Q: What does BLYP give for HfMoN2 (P-6m2) (+2% biaxial strain in the (0001) plane, other dimensions held)?
A: The density of states within about 0.2 eV of the Fermi level is 0.690 states/eV per atom.

Task: estimate the PBEsol result for half-Heusler YNiBi (F-43m).
Answer: longitudinal speed of sound in a polycrystal 4.253 km/s, transverse speed of sound in a polycrystal 2.467 km/s and elastic Debye temperature 292.1 K

Q: What does MACE-MPA-0 (machine-learned potential) give for HfZrNb2O8 (Pm) (-1.5% uniaxial strain along [001])?
A: The volume is 11.4 Å³ per atom.

Task: estimate the MACE-MPA-0 (machine-learned potential) result for a sheet of CaH2O2 (+0.75% biaxial strain in its plane).
Answer: energy relative to the unstrained cell 0.452 meV/atom and mean in-plane stress, positive in tension 0.421 N/m

Q: What does MACE-MPA-0 (machine-learned potential) give for Ga4Al3As7 (Cm, No. 8) (Cm configuration, 48% heteroatomic pairs)?
A: The lowest optical phonon at the zone centre (negative if imaginary) is 64.21 cm⁻¹.

As measured, Li3N (P6/mmm) has a volume of 11.36 Å³/atom (diffraction).
Q: What does SevenNet-l3i5+D3(BJ) (machine-learned potential) give for alpha-Li3N?
A: The volume is 10.6 Å³ per atom.

Task: estimate the PBEsol result for Ga3Al3N3As2P (P31m, No. 157) (-3.6% isotropic strain within the (0001) plane).
Answer: volume 15.3 Å³ per atom

Q: What does PET-MAD-S 1.6 (machine-learned potential) give for Ag3CuIn8 (C222, No. 21) (-3% isotropic strain within the (001) plane)?
A: The energy relative to the unstrained cell is 11.40 meV/atom and the mean in-plane stress, positive in tension is -2.878 GPa.

Q: What does PBEsol give for Ca2ZrSnO6 (P4/mmm, No. 123)?
A: The volume is 13.3 Å³ per atom.

Q: What does r2SCAN give for ordered Sn0.25Ge0.75Se0.5Te0.5 (C2/m, No. 12) (remark: doubtful: it includes the strain energy of another functional's geometry)?
A: The formation energy is -0.11 eV per atom.

Q: What does LDA give for ordered Ge0.2Si0.8C (R3m, No. 160) (external pressure of 5 GPa)?
A: The density of states within about 0.2 eV of the Fermi level is 0.177 states/eV per atom.

Task: estimate the PBE result for ordered PTa0.5Nb0.5O4 (I-4m2, No. 119) (keeping the B2TaNbO8 lattice).
Answer: density of states within about 0.4 eV of the Fermi level 0.368 states/eV per atom

Q: What does Stillinger-Weber (force field) give for ordered Cd0.5Zn0.5Se0.5Te0.5 (Pm, No. 6) (+2% isotropic strain within the (001) plane)?
A: The volume is 28.6 Å³ per atom.

Q: What does optB88-vdW give for HfGeSi (Fdd2, No. 43)?
A: The formation energy is -0.35 eV per atom.

Task: estimate the MACE-MPA-0 (machine-learned potential) result for Cd2PtZn (P4/mmm, No. 123) (-1.2% isotropic strain within the (001) plane).
Answer: volume 18.1 Å³ per atom

Q: What does PBE give for YCd3 (Fm-3m, No. 225)?
A: The density of states within about 0.2 eV of the Fermi level is 0.341 states/eV per atom, the mean Fermi velocity is 8.185 10⁵ m/s, the Drude plasma energy (mean over directions) is 5.168 eV and the resistivity times mean free path, ρλ (mean over directions) is 15.49 10⁻¹⁶ Ω m².

Q: What does WC give for CoNiAu2Sn4 (C2/m, No. 12) (-1.5% isotropic strain within the (001) plane)?
A: The volume is 19.2 Å³ per atom.

As measured, unstrained CuInSe2 (I-42d) has a density of 5.75 g/cm³. As measured, unstrained CuInSe2 (chalcopyrite, I-42d) has a = 5.785, c = 11.56 Å (298 K).
Q: What does PBEsol give for chalcopyrite CuInSe2 (I-42d, No. 122) (+1.5% isotropic strain within the (001) plane)?
A: The lattice constant a is 5.854 Å, the lattice constant c is 11.37 Å, the density is 5.732 g/cm³, the mean distance to the nearest neighbour is 2.460 Å, the shortest distance from Se to its first shell of neighbours is 2.404 Å and the longest distance from Se to its first shell of neighbours is 2.627 Å.

Q: What does PET-OMat-S+D3(BJ) (machine-learned potential) give for ordered InSe0.5S0.5 (P-6m2, No. 187)?
A: The lowest optical phonon at the zone centre (negative if imaginary) is 18.74 cm⁻¹.

Q: What does r2SCAN give for Mg2PdAg (P4/mmm, No. 123)?
A: The volume is 16.9 Å³ per atom.

Q: What does PBE+D3(BJ) give for VWS4 (P-6m2, No. 187) (external pressure of 1 GPa)?
A: The volume is 16.7 Å³ per atom.

Task: estimate the r2SCAN result for ScAgSTe (Pmm2, No. 25).
Answer: volume 23.5 Å³ per atom

When ZrSi (Pnma) is measured, the formation enthalpy is -0.802 eV/atom (FeB type, 298 K).
Q: What does SevenNet-l3i5 (machine-learned potential) give for FeB-type ZrSi?
A: The formation energy is -0.93 eV per atom.

Task: estimate the vdW-DF-cx result for Pb2BiTaO6 (R-3, No. 148).
Answer: volume 15.1 Å³ per atom

Task: estimate the HSE06@PBE result for GaAl2P3 (I-4m2, No. 119).
Answer: computed band gap 2.27 eV

Q: What does PET-OMat-S (machine-learned potential) give for NbW2CN2 (P3m1, No. 156) (external pressure of 4 GPa)?
A: The volume is 12.6 Å³ per atom.

Task: estimate the SevenNet-0 (machine-learned potential) result for epsilon-FeSi (P213, No. 198) ([111] axis strained uniaxially by -1.5%).
Answer: lowest optical phonon at the zone centre (negative if imaginary) 110.8 cm⁻¹

Task: estimate the PBE result for ordered Cu3Sn0.5Ge0.5 (Pmm2, No. 25).
Answer: lattice constant a 4.284 Å, lattice constant b 5.538 Å, lattice constant c 4.670 Å, density 8.584 g/cm³, mean distance to the nearest neighbour 2.630 Å and shortest distance from Ge to its first shell of neighbours 2.632 Å

Task: estimate the PBE result for ordered W0.5Mo0.5Al5 (P312, No. 149) (+2% isotropic strain within the (10-10) plane).
Answer: density of states within about 0.4 eV of the Fermi level 0.205 states/eV per atom, energy relative to the unstrained cell 10.28 meV/atom and mean in-plane stress, positive in tension 5.228 GPa

Task: estimate the TPSS result for ScCo3C (Pm-3m) (remark: doubtful).
Answer: density of states within about 0.2 eV of the Fermi level 0.350 states/eV per atom

Task: estimate the WC result for AuSn3 (I4/mmm, No. 139) (remark: doubtful).
Answer: mean Fermi velocity 10.11 10⁵ m/s

Task: estimate the PET-OMat-S (machine-learned potential) result for YScAlN3 (Cmmm).
Answer: shear modulus (Hill average) 123.5 GPa and Young's modulus (Hill average) 294.6 GPa